DFT results

compound & symmetry & case & functional & remark & result & lab value \\
\hline
Re$_2$B & I4/mcm, No. 140 & (1 0 1) facet, 8.7 Å thick film & LDA & - & mean distance to the nearest neighbour 2.259 Å; distance between the film's outermost nuclei 7.157 Å; shortest distance between two atoms 2.183 Å & - \\
cristobalite-type GeO$_2$ & P4$_1$2$_1$2, No. 92 & (0 0 1) facet, 9.1 Å thick film & PBEsol & - & calculated band gap 2.07 eV & bulk GeO2 (rutile, P42/mnm): band gap = 4.68 eV (10 K, optical absorption) \\
TiMoN & I-4m2, No. 119 & - & PET-OMAD-S (machine-learned potential) & - & bulk modulus 221 GPa & - \\
Ge6SnSi & Pm & - & PET-MAD-S 1.6 (machine-learned potential) & - & formation energy 0.06 eV per atom & - \\
CaZn$_2$Sb$_2$ & P-3m1, No. 164 & (11-20) facet, 9.0 Å thick film & PBEsol & doubtful: it includes the strain energy of another functional's geometry & surface energy 0.61 J/m² & - \\
In4TeSeS2 & P3m1 & under -1.5% of biaxial strain in the (0001) plane (on the ordered crystal's own axes) & PBE+D3(BJ) & - & lattice constant a 3.976 Å; lattice constant c 16.73 Å & - \\
SnSiO$_4$ & I4$_1$/a, No. 88 & - & PBE & - & formation energy -2.02 eV per atom & - \\
C15 LaNi2 & Fd-3m & Pt substituting for Ni, 1 in 16 & PBE & - & substitution energy -1.31 eV & - \\
CoGe$_2$ & P-3m1, No. 164 & (10-10) facet, 7.9 Å thick film & PBE & - & work function 4.46 eV & - \\
HfO₆RuSr₂ & I4/m & sodium atom occupying a strontium lattice site, sublattice concentration 1/6 & PBEsol & - & substitution energy 3.02 eV & - \\
TaNbN & P4/nmm, No. 129 & (1 0 0) facet, 6.2 Å thick film & PBEsol & - & work function 3.70 eV & - \\
Li & Fm-3m, No. 225 & - & PBEsol & - & volume 20.4 Å³ per atom & volume = 21.35 Å³/atom (diffraction) \\
krutaite (CuSe$_2$) & - & (1 1 0) facet, 8.7 Å thick film & PBE & - & density of states within about 0.2 eV of the Fermi level 0.520 states/eV per atom & - \\
MgAl$_4$ & P-1, No. 2 & (0 1 0) facet, 18.8 Å thick film & EAM (force field) & doubtful & surface energy 1.00 J/m² & - \\
Bi$_2$Sb$_2$S$_3$Te$_3$ & Cm, No. 8 & - & HSE03 & - & calculated band gap 0.63 eV & - \\
B2 ZrRu & - & (1 1 0) facet, 4.6 Å thick film & PBE & - & density of states within about 0.2 eV of the Fermi level 0.684 states/eV per atom & - \\